| Formula | Symmetry | Case | Theory | Remark | Highest zone-center phonon [cm-1] | observed |
|---|---|---|---|---|---|---|
| α-cristobalite GeO$_2$ | - | - | r²SCAN | without LO-TO splitting | 948 | GeO2 (rutile-type, P42/mnm): highest zone-centre phonon = 873 cm⁻¹ (300 K, micro-Raman spectroscopy) |
| Ca$_2$ThS$_4$ | No. 65 | -4.5% [001] uniaxial strain, lateral dimensions fixed | r2SCAN+D3(BJ)-ATM | without LO-TO splitting | 296 | - |
| MgAl$_2$O$_4$ spinel | - | - | GGA-PBEsol | without LO-TO splitting | 746 | highest zone-centre phonon = 768 cm⁻¹ (cubic spinel, single crystal, confocal Raman) |
| GdScO$_3$ | No. 62 | -3% [001] uniaxial strain | GGA-PBEsol | without LO-TO splitting | 663 | unstrained GdScO3 (Pnma): highest zone-centre phonon = 669 cm⁻¹ (single crystal, polarized Raman scattering at room temperature) |
| HfFe$_5$ | No. 216 | at 2.5 GPa | GGA-PBEsol | without LO-TO splitting | 431 | - |
| In$_2$Ga$_2$NSb$_3$ | No. 156 | +2.4% shear, axes [11$\bar{2}$0] and [0001] | PET-MAD-S 1.6 (machine-learned potential) | without LO-TO splitting | 521 | - |
| GaVO4 | I-4 | - | PBEsol+U | without LO-TO splitting | 926 | - |
| LiCu$_3$O$_2$ | No. 3 | - | GGA-PBEsol | without LO-TO splitting | 734 | - |
| tetragonal MgSnBi2 | I-42d | - | r²SCAN | without LO-TO splitting | 234 | - |
| In$_2$AlGaSe$_6$ | No. 1 | at 2 GPa | GGA-PBEsol | without LO-TO splitting | 404 | - |
| Ti3HfZn4 | P4/mmm | - | MACE-MPA-0 (machine-learned potential) | without LO-TO splitting | 227 | - |
| AgNaSn$_2$I$_6$ | No. 146 | - | WC | without LO-TO splitting | 155 | - |
| C49 HfSi2 | Cmcm | - | PET-OMat-S (machine-learned potential) | without LO-TO splitting | 422 | - |
| BaHfV$_2$O$_8$ | No. 164 | - | GGA-PBEsol | without LO-TO splitting | 983 | - |
| KY$_2$F$_7$ | No. 65 | - | r²SCAN | without LO-TO splitting | 517 | - |
| VRuCoSi$_3$ | No. 160 | -1% equibiaxial strain in (0001) | r²SCAN | without LO-TO splitting | 387 | - |
| CuV$_2$Te$_4$ | No. 12 | - | r²SCAN | without LO-TO splitting | 249 | - |
| MoCo$_4$Al$_3$ | No. 123 | - | SevenNet-0 (machine-learned potential) | without LO-TO splitting | 312 | - |
| GeP2 | Pa-3 | at 16 GPa | HSE | without LO-TO splitting | 543 | - |
| YAg2GaS4 | I-4 | on the lattice of ScAg2GaS4 | r²SCAN | without LO-TO splitting | 365 | - |
| Sc$_4$Ir$_2$Cu | No. 166 | - | GGA-PBEsol | without LO-TO splitting | 269 | - |
| rhombohedral ordered In0.5Ga0.5AlO3 | R-3 | -0.5% uniaxial strain along [0001] | GGA-PBEsol | without LO-TO splitting | 689 | - |
| ordered Rb$_2$Te$_{0.5}$Se$_{0.5}$ | No. 123 | - | SevenNet-0 (machine-learned potential) | without LO-TO splitting | 80 | - |
| SiSe$_2$F$_5$ | No. 12 | - | r2SCAN+D3(BJ) | without LO-TO splitting | 830 | - |
| HfThCl$_8$ | No. 119 | +1% equibiaxial strain in (110) | r²SCAN | without LO-TO splitting | 346 | - |
| MgScPt$_2$Ga$_2$ | No. 164 | - | GGA-PBEsol | without LO-TO splitting | 314 | - |
| In$_2$Al$_2$PAs$_3$ | No. 156 | +1.2% equibiaxial strain in (10$\bar{1}$0) | r²SCAN | without LO-TO splitting | 415 | - |
| RbKCa$_2$P$_2$ | No. 99 | - | r²SCAN | without LO-TO splitting | 253 | - |
| NbAg$_4$ | No. 87 | -2% equibiaxial strain in (001) | GGA-PBEsol | without LO-TO splitting | 195 | - |
| MgCdS2 | P4/mmm | on the lattice of MgCdSe2 | GGA-PBEsol | without LO-TO splitting | 210 | - |
| La$_2$Co$_4$Bi$_3$As | No. 38 | - | GGA-PBEsol | without LO-TO splitting | 288 | - |
| RbI$_2$ | No. 12 | - | GGA-PBEsol | without LO-TO splitting | 162 | - |